Simulation summary

Crystal  Space group  Case  Theory  Remark  Result  measured
MgAg2SnSe4  I-42m  -  rMS-RPBEl  doubtful: the gap is so narrow that the bands may be inverted  CBM effective mass 0.07 mₑ  -
HfZrMoAu  P4mm  -  DFT (PBEsol)  -  ΔE_f -0.37 eV per atom  -
Hf2ZrSe6  R-3  -  DFT-LDA  -  mean atomic volume 23.3 Å3/atom  -
InAl2As2P  Pm  -  DFT (r2SCAN)  -  ΔE_f -0.56 eV per atom  -
RuAu  P4/nmm  -  hybrid DFT (HSE06)  -  density of states within about 0.2 eV of the Fermi energy 0.582 states/eV per atom; average Fermi velocity 5.360 10⁵ m/s  -
MgAu2Sn  Fm-3m  -  hybrid DFT (HSE06)  -  mean atomic volume 19.5 Å3/atom  -
Ti2PdNi3Al2  P-4m2  +4.5% shear deformation between [001] and [100]  DFT (r2SCAN)  -  density of states within about 0.2 eV of the Fermi energy 0.728 states/eV per atom; strain energy per atom 6.074 meV per atom; shearing stress (τ) 3.635 GPa  -
PdGa5  P-62m  -  DFT (r2SCAN)  -  density ρ 7.577 g/cc; avg. NN distance r_NN 2.800 Å; lattice constant a 4.997 Å; unit-cell parameter c 4.612 Å; mean bond length between the Ga site and its 12 nearest neighbours 2.870 Å  -
VPt  Pm-3m  fixed VRu cell  hybrid DFT (HSE06)  -  theoretical energy band gap 0.00 eV  -
ScZr2NbO8  I-4  -  DFT (r2SCAN)  -  mean atomic volume 11.1 Å3/atom  -
ZrNi4Sn  F-43m  fixed ZrNi4Zn cell  HSE12+SOC  -  theoretical energy band gap 0.00 eV  -
NbNi2  Cmcm  -  r²SCAN+rVV10  -  ΔE_f -0.23 eV per atom  -
PNO  P-4  -  RPA@r²SCAN  -  ΔE_f -1.05 eV per atom  PNO (alloy, I-42d): formation enthalpy -371.7 kJ/mol, or -1.284 eV/atom (298 K, high-temperature solution calorimetry in sodium molybdate melt)
Lu2Sn  P6_3/mmc  -  hybrid DFT (HSE06)  -  bulk modulus 62 GPa  -
BeHgSi2P4  I-4  -  DFT (PBEsol)  doubtful  lattice thermal conductivity parallel to c (300 K) 13.94 W/m-K  -
TiNbNi2Zn2  P-3m1  -2% uniaxial strain along [1-100]  hybrid DFT (HSE06)  -  theoretical energy band gap 0.00 eV  -
alpha′-digallium trisulfide  Cc  uniaxial [010] strain of -1%  hybrid DFT (HSE06)  without LO-TO splitting  highest optical phonon frequency at Γ 410 cm⁻¹  unstrained Ga2S3 (Cc): highest zone-centre phonon 411 cm⁻¹ (powder, infrared spectroscopy)
Cd4MgZnSe5Te  Cm  -2% equibiaxial strain in (001)  PET-OMat-S (machine-learned potential)  -  lowest optical phonon frequency at Γ (imaginary shown as negative) 33.40 cm⁻¹  -
ordered Mg0.75Cd0.25S  P-43m  uniaxial [001] strain of -2.25%  DFT (r2SCAN)  -  theoretical energy band gap 3.24 eV  -
Rb2AuBi  Cmcm  fixed Rb2AgBi cell  hybrid DFT (HSE06)  -  theoretical direct gap E_g,dir 1.349 eV  -
HfZrSi  P4/nmm  fixed HfTiSi cell  DFT (PBEsol)  -  lowest optical phonon frequency at Γ (imaginary shown as negative) 104.8 cm⁻¹  -
InGeCrF6  P3  -  hybrid DFT (HSE06)  -  total magnetic moment per atom 0.33 μB/atom  -
ZrCuZn2  F-43m  -  DFT (PBEsol)  -  bulk modulus 127 GPa  -
TiSnTe4  I-4  -  hybrid DFT (HSE06)  -  theoretical energy band gap 0.57 eV  -
HfPb2  P21/m  -  DFT (PBEsol)  -  theoretical energy band gap 0.00 eV  -
Sn3NbGa2N2  P3m1  -  DFT (r2SCAN)  -  lowest optical phonon frequency at Γ (imaginary shown as negative) -55.35 cm⁻¹  -
Mg2LiGaS4  I-42m  -  PET-MAD-S 1.6 (machine-learned potential)  -  mean atomic volume 21.5 Å3/atom  -
InAl4As4Sb  Imm2  -  DFT-LDA  -  theoretical direct gap E_g,dir 0.837 eV  -
Ta2NiAl3  R-3m  -  DFT (PBEsol)  -  ΔE_f -0.46 eV per atom  -
MgZrCuAg  F-43m  -  SevenNet-0 (machine-learned potential)  -  bulk modulus 89 GPa  -
cubic perovskite barium zirconium oxide  -  uniaxial [001] strain of -2%  GW (G0W0 from HSE06)  -  theoretical direct gap E_g,dir 5.369 eV  unstrained BaZrO3 (cubic perovskite, Pm-3m): smallest direct gap 5.3 eV (Γ-Γ)
Sr2N2H  C2/c  -  hybrid DFT (HSE06)  -  ΔE_f -0.47 eV per atom  -